Task: estimate the DFT-HSE06 result for orthorhombic CuMnSI (space group No. 24).
Answer: volume 25 Å³/atom

Task: estimate the DFT-r2SCAN result for cubic Y3Au3Sb4 (space group No. 220).
Answer: volume 24 Å³/atom
In the lab, it shows a volume of 23.66 Å³/atom (diffraction).

Q: What does DFT-PBE give for CaPtIn (space group Pnma)?
A: The volume is 23 Å³/atom.
Experiment gives it a volume of 22.16 Å³/atom (diffraction).

Task: estimate the DFT-PBE result for Ca2Pt (space group Pnnm).
Answer: volume 32 Å³/atom

Q: What does r²SCAN0 give for trigonal Mg2BeF6 (space group No. 162)?
A: The volume is 9 Å³/atom.

Q: What does DFT-r2SCAN give for trigonal Li2GeTeO6 (space group No. 163)?
A: The volume is 10 Å³/atom.

Q: What does r²SCAN+rVV10 give for Cu2IO6 (space group P2)?
A: The volume is 10 Å³/atom.

Q: What does r²SCAN+rVV10 give for monoclinic Rb8Pd3Sb8 (space group No. 12)?
A: The volume is 36 Å³/atom.

Task: estimate the DFT-PBE result for alpha-rubidium tetrafluoroaluminate (space group No. 127).
Answer: volume 15 Å³/atom
Experimentally, it has a volume of 13.74 Å³/atom (diffraction).

Q: What does DFT-r2SCAN give for orthorhombic BaCrPa2N5 (space group No. 71)?
A: The volume is 14 Å³/atom.

Q: What does DFT-r2SCAN give for hexagonal Gd2ScH3S3 (space group No. 187)?
A: The volume is 15 Å³/atom.

Q: What does DFT-r2SCAN give for KSn2As2 (space group P63/mmc)?
A: The volume is 29 Å³/atom.

Task: estimate the DFT-r2SCAN result for Sc2Zr7In (space group P21/m).
Answer: volume 23 Å³/atom

Q: What does r²SCAN+U give for cubic SrMnF6 (space group No. 225)?
A: The volume is 19 Å³/atom.

Task: estimate the r²SCAN+rVV10 result for Na3SbTe3 (space group P31m).
Answer: volume 33 Å³/atom

Task: estimate the DFT-r2SCAN result for tetragonal argentic fluoride (space group No. 92).
Answer: volume 14 Å³/atom
Experimentally, AgF2 (Pbca) has a volume of 13.80 Å³/atom (diffraction).

Q: What does r²SCAN+U+rVV10 give for monoclinic Mn4AsBr5 (space group No. 8)?
A: The volume is 30 Å³/atom.

Task: estimate the r²SCAN+rVV10 result for monoclinic HgPtS2 (space group No. 12).
Answer: volume 21 Å³/atom

Task: estimate the DFT-PBE result for AgCrSe2 (space group Fd-3m).
Answer: volume 20 Å³/atom
In experiments on AgCrSe2 (R3m), the volume is 20.74 Å³/atom (300 K, diffraction).

Q: What does DFT-PBE give for La3Al4B12 (space group I4/mmm)?
A: The volume is 13 Å³/atom.

Task: estimate the DFT-PBE result for FeRuSi2 (space group Fm-3m).
Answer: volume 12 Å³/atom

Q: What does DFT-r2SCAN give for orthorhombic CaBiF7 (space group No. 63)?
A: The volume is 18 Å³/atom.

Q: What does DFT-r2SCAN give for tetragonal lithium scandium tetrafluoride (space group No. 119)?
A: The volume is 13 Å³/atom.

Task: estimate the r²SCAN+U result for hexagonal Sr3Ni4O12 (space group No. 187).
Answer: volume 13 Å³/atom